Computed values

With r2SCAN, we obtain for tetragonal LuIn intermetallic in P4/mmm, no. 123 an average volume per atom of 24.5 Å³/atom. Calculations on tetragonal B4C7Gd7Ni2 in I4/mmm, no. 139 with r2SCAN yield an average volume per atom of 14.2 Å³/atom. Calculations on Fe2CrO3F3 in P-1 with r2SCAN+U yield an average volume per atom of 11.4 Å³/atom. In experiments on PbCl2 (Pnma), the volume is 25.91 Å³/atom (diffraction). Calculations on tetragonal PbCl2 (lead chloride) in P42/mnm, no. 136 with r2SCAN yield an average volume per atom of 33.6 Å³/atom. Calculations on tetragonal LaRh2Ga2 intermetallic in P4/nmm, no. 129 with r2SCAN yield an average volume per atom of 18.8 Å³/atom. Calculations on tetragonal Bi2BrIO2 in P4mm, no. 99 with r2SCAN+rVV10 yield an average volume per atom of 22.7 Å³/atom. Calculations on rhombohedral Be3F2Si3Sr4 in R3m, no. 160 with r2SCAN yield an average volume per atom of 20.3 Å³/atom. Calculations on triclinic BBe2F2HO3 in P1, no. 1 with HSE06 yield an average volume per atom of 10.3 Å³/atom.